First-principles data

Compound & Space group & System & Theory & Remark & Result & measured \\
\hline
HfPdFeGa & F-43m & - & HSE06 & not the ground state; without LO-TO splitting & top zone-centre optical mode 175 cm-1 & - \\
lead disulfide & P2$_1$/c & - & r²SCAN+rVV10 & - & calculated bandgap energy 1.18 eV & - \\
BiGa2AlN4 & I-4 & - & PBEsol & - & volume 13.0 Å³/atom & - \\
TiSn$_3$SSe$_7$ & Pm & ε$_{biax}$ = -2.4% in the (001) plane & rev-vdW-DF2 & - & electronic density of states near the Fermi level (within about 0.4 eV) 0.312 states/eV per atom; E$_{strained}$ − E$_{unstrained}$ 8.004 meV per atom; direction-averaged in-plane stress σ$_{ip}$ (positive for tension) -2.275 GPa & - \\
Sr2Ni6Sn & C2/m & -0.5% uniaxial strain along [100] & r²SCAN & - & volume 16.7 Å³/atom & - \\
Ag$_2$GeSTe$_2$ & Cmc2$_1$ & - & PET-OMAD-S+D3(BJ) (machine-learned potential) & - & lowest ω$_{opt}$(Γ) (< 0 if imaginary) 25.52 cm-1 & - \\
rocksalt gallium mononitride & Fm-3m & ε$_{biax}$ = +1.5% in the (110) plane & r²SCAN & - & calculated bandgap energy 0.86 eV & unstrained GaN (P63mc): band gap = 3.44 eV (direct) \\
Hf$_5$Ti$_3$Ta$_6$ & Pm & - & PET-OMat-S (machine-learned potential) & - & formation energy 0.10 eV per atom & - \\
DyLi$_2$Pb & Fm-3m & - & PBEsol+U & - & electronic density of states near the Fermi level (within about 0.2 eV) 1.411 states/eV per atom; Fermi-surface average of v$_F$ 0.498 10⁵ m/s; spin polarization near E$_F$ -89.43 %; maximum site-projected spin moment 4.041 μB & - \\
Fe$_3$Ni$_7$ & C2/m & ε$_{biax}$ = +1.5% in the (001) plane & HSE06 & - & calculated bandgap energy 0.00 eV & - \\
CsAgS$_3$ & C2/c & - & evGW0@r²SCAN & - & calculated bandgap energy 3.23 eV & - \\
Cr$_3$Mo$_3$Si$_2$ & R-3 & - & MS2 & - & electronic density of states near the Fermi level (within about 0.4 eV) 0.598 states/eV per atom & - \\
HfZrSn2S4Se4 & C2/m & - & r²SCAN+rVV10 & doubtful: it includes the strain energy of another functional's geometry & formation energy -1.06 eV per atom & - \\
Cr2TiW2N5 & P3m1 & +1% biaxial strain in the (0001) plane & PET-OMat-S (machine-learned potential) & - & E$_{strained}$ − E$_{unstrained}$ 3.412 meV per atom; direction-averaged in-plane stress σ$_{ip}$ (positive for tension) 5.642 GPa & - \\
HfZr3GeO10 & R3m & - & r²SCAN & - & volume 10.5 Å³/atom & - \\
Hf$_2$CoAl$_4$ & Cm & lattice parameters set to Ti$_2$CoAl$_4$ values & LDA & - & calculated bandgap energy 0.00 eV & - \\
potassium cyanide & Cc & at 1.5 GPa & r²SCAN & - & calculated lowest direct bandgap 5.361 eV & - \\
Ti$_5$Co$_6$Cu & Immm & - & r²SCAN+rVV10 & - & volume 12.3 Å³/atom & - \\
MgVBr$_6$ & R-3 & ε$_{biax}$ = -1.5% in the (0001) plane & PBEsol & - & volume 24.8 Å³/atom & - \\
BiTeF & P6$_3$mc & - & rev-vdW-DF2 & - & directional harmonic mean hole mass ⟨1/m$_h$*⟩⁻¹ 0.427 mₑ & - \\
Pb$_3$SnZnTe$_5$ & R3m & - & HSE06 & doubtful: the gap is so narrow that the bands may be crossed or inverted & calculated lowest direct bandgap 0.654 eV & - \\
PdPt$_4$Ni$_3$ & I4/mmm & ε$_{biax}$ = +1.5% in the (110) plane & HSE06 & - & calculated bandgap energy 0.00 eV & - \\
MgScAlHfO$_6$ & R3 & lattice parameters set to MgAlGaHfO$_6$ values & DD-r²SCANH & - & calculated bandgap energy 7.60 eV & - \\
Ta2WO8 & Cm & - & PET-OMat-S (machine-learned potential) & - & B$_0$ 185 GPa & - \\
Y4AlSiNO8 & P21/c & - & r²SCAN & - & formation energy -3.46 eV per atom & - \\
LuSF & R-3m & - & r²SCAN & - & volume 18.3 Å³/atom & volume = 18.72 Å³/atom (diffraction) \\
Sc$_4$ZrHg & P4/mmm & - & HSE06 & - & calculated bandgap energy 0.00 eV & - \\
ZrAgF$_6$ & Fm-3m & - & LDA & - & electronic density of states near the Fermi level (within about 0.2 eV) 0.714 states/eV per atom & - \\
NiTe$_2$O$_6$F$_2$ & P-3 & - & r²SCAN+rVV10 & - & mass density 5.306 g/cc; mean nearest-neighbour distance 1.976 Å; a 5.380 Å; c 5.591 Å; mean distance d$_{avg}$ of the 6 nearest atoms from the Ni site 2.036 Å & - \\
neptunyl difluoride & R-3m & uniaxial strain ε = +3% along [11-20] & rVV10+SOC & - & net spin moment 0.15 μB per atom & - \\
SnZn$_3$ & Pm-3m & - & WC & doubtful & Fermi-surface average of v$_F$ 13.10 10⁵ m/s & - \\
Cd$_5$S$_4$Se & I4/m & - & PET-OMat-S (machine-learned potential) & - & lowest ω$_{opt}$(Γ) (< 0 if imaginary) 56.09 cm-1 & - \\